Calculated properties

[r²SCAN] Ir4Ni2AlIn5 intermetallic (space group I4/mmm): frequency of the lowest Γ-point optical mode (negative values denote imaginary frequencies) = 67.46 1/cm
[HISS] InGa3P3Sb (space group R3m): V/N = 23.3 Å³ per atom
[MS-PBEl] RbKBaSrBr6 (space group R3): V/N = 44.6 Å³ per atom
[HSE] MoNiAl2 intermetallic (space group P4/mmm): density of states N(E) averaged over approximately EF ± 0.2 eV = 0.146 states/eV per atom, Poisson's ratio (Hill) = 0.268, polycrystalline longitudinal sound velocity = 6.941 km s⁻¹, shear sound speed (polycrystalline) = 3.907 km s⁻¹, Debye temperature from elastic constants = 544.3 K
[PET-OMat-S (machine-learned potential)] barium titanium manganese oxide Ba2TiMnO6 (space group Fm-3m), using the Ba2ZrMnO6 cell parameters: frequency of the lowest Γ-point optical mode (negative values denote imaginary frequencies) = -243.3 1/cm
[BEEF-vdW] potassium gold selenide KAuSe2 (space group P4/mbm), -3% (100) biaxial strain (remark: without LO-TO splitting): highest Γ-point phonon frequency = 215 1/cm [measured: unstrained KAuSe2 (P4/mbm): highest zone-centre phonon 231 cm⁻¹ (far-infrared absorption)]
[r²SCAN] AlBN2 (space group R3m), +0.75% uniaxial strain along [0001]: frequency of the lowest Γ-point optical mode (negative values denote imaginary frequencies) = 167.9 1/cm, isotropic average of the lattice thermal conductivity tensor at 300 K = 33.89 W/m-K, κL (⊥ c, 300 K) = 36.00 W/m-K, average κL at 300 K (isotopically pure) = 34.44 W/m-K
[r2SCAN+SOC] titanium tungsten chromium carbide TiWCrC3 (space group P3m1): calculated band gap = 0.00 eV
[PET-OMat-S (machine-learned potential)] MgPd3Pt2 (space group P-3m1): ΔHf = -0.30 eV per atom
[PET-OMat-S (machine-learned potential)] Nb3Ta4Mo intermetallic (space group P4/mmm): single-crystal elastic constant C44 = 18.11 GPa, Poisson's ratio (Hill) = 0.431, polycrystalline longitudinal sound velocity = 4.184 km s⁻¹, shear sound speed (polycrystalline) = 1.452 km s⁻¹, Debye temperature from elastic constants = 187.9 K
[HSE] Li2MgGeSe3S (space group P1): V/N = 23.5 Å³ per atom
[PET-MAD-S 1.6 (machine-learned potential)] GaB2As2Sb (space group P3m1): G_Hill = 68.79 GPa, E_Hill = 166.7 GPa, single-crystal elastic constant C11 = 195.6 GPa, single-crystal elastic constant C12 = 45.83 GPa, single-crystal elastic constant C13 = 38.89 GPa, single-crystal elastic constant C33 = 229.7 GPa
[GGA-PBEsol] In4Al2NSbAs4 (space group Pm), uniaxial [100] strain of +1.5%, laterally clamped: frequency of the lowest Γ-point optical mode (negative values denote imaginary frequencies) = 34.49 1/cm
[GGA-PBEsol] Ta2V5 intermetallic (space group I4/mmm): ΔHf = 0.04 eV per atom
[PET-MAD-S 1.6 (machine-learned potential)] titanium indium nitride TiIn4N5 (space group I-4m2): V/N = 14.9 Å³ per atom
[LDA] Ti4GaO2S (space group P-6m2): ΔHf = -1.94 eV per atom